Simulation summary

Within PBEsol, Co2MnP2W (Pmn21) is found to have an average volume per atom of 11.4 Å^3/atom.
hcp Mn (P63/mmc) was studied in SevenNet-l3i5 (machine-learned potential), where its average volume per atom equals 10.8 Å^3/atom. As measured, Mn (I-43m) has a volume of 12.20 Å³/atom (diffraction).
Mo3S5Se3Sn (P3m1) was studied in PBE+D3(BJ), where its average volume per atom equals 19.2 Å^3/atom.
ordered Ge0.875Sn0.125 (P3m1) was studied in revTPSS, where its average volume per atom equals 24.6 Å^3/atom.
AlGa2Mn2 (Cmmm) was studied in PBE, where its average volume per atom equals 14.4 Å^3/atom.
Within PET-MAD-S 1.6 (machine-learned potential), BaSrZr2O6 (P4/mmm) (at 3 GPa) is found to have an average volume per atom of 14.3 Å^3/atom.
Within EAM (force field), Al9Ti2W (P4/mmm) (-0.8% [001] uniaxial strain) is found to have an average volume per atom of 16.8 Å^3/atom.
Within PBEsol, InN3Sc2 (P-3m1) (-2% biaxial strain parallel to (10-10)) is found to have an average volume per atom of 11.3 Å^3/atom.
Within PBEsol, ordered Pt2Ge0.5Si0.5 (P-6m2) (pressurized to 6 GPa) is found to have an average volume per atom of 14.5 Å^3/atom.
Within BLYP, O2Rh (P42/mnm) is found to have an average volume per atom of 11.1 Å^3/atom.
Within SCAN, altaite (PbTe) is found to have an average volume per atom of 34.1 Å^3/atom. In the lab, it shows a volume of 33.36 Å³/atom (120 K, diffraction).
Within PBEsol, Be2Zn3S4Se (R3m) is found to have an average volume per atom of 17.8 Å^3/atom.
K2LiVS4 (Fddd) (-1% biaxial strain in the (001) plane) was studied in PBEsol, where its average volume per atom equals 24.6 Å^3/atom.
Within PET-MAD-S 1.6 (machine-learned potential), Bi2HgSi (P3m1) is found to have an average volume per atom of 34.9 Å^3/atom.
CuPdSn8 (C222) (+2.4% [100] uniaxial strain) was studied in PBE, where its average volume per atom equals 25.0 Å^3/atom.
Within PBEsol, SiTa3 (P42/n) (+0.8% [001] uniaxial strain) is found to have an average volume per atom of 16.6 Å^3/atom.
TaVCSi (R3m) was studied in PBE, where its average volume per atom equals 13.0 Å^3/atom.
SZn (P3m1) was studied in PBEsol, where its average volume per atom equals 19.2 Å^3/atom. As measured, SZn (4-layer polytype, P63mc) has a volume of 19.81 Å³/atom (diffraction).
Within SevenNet-l3i5 (machine-learned potential), Al2N3Sc (P63mc) is found to have an average volume per atom of 12.0 Å^3/atom.
trigonal Se (P3221) was studied in PET-MAD-S 1.6+D3(BJ) (machine-learned potential) (remark: doubtful: it relaxed to a cell whose proportions differ from the given one's by over 8%), where its average volume per atom equals 27.5 Å^3/atom. In the lab, it shows a volume of 27.10 Å³/atom (diffraction).
Within PBE, La2Ni12P7 (P-3) is found to have an average volume per atom of 13.0 Å^3/atom.
Fe3Li2O8Te (P63mc) was studied in MACE-MPA-0 (machine-learned potential), where its average volume per atom equals 11.2 Å^3/atom.
Co3Rh (P21/m) (-1.5% biaxial strain parallel to (100)) was studied in SevenNet-l3i5 (machine-learned potential), where its average volume per atom equals 11.8 Å^3/atom.
Within r2SCAN, hexagonal close-packed Pt is found to have an average volume per atom of 15.4 Å^3/atom. Measurements on Pt (Fm-3m) find a volume of 15.08 Å³/atom (diffraction).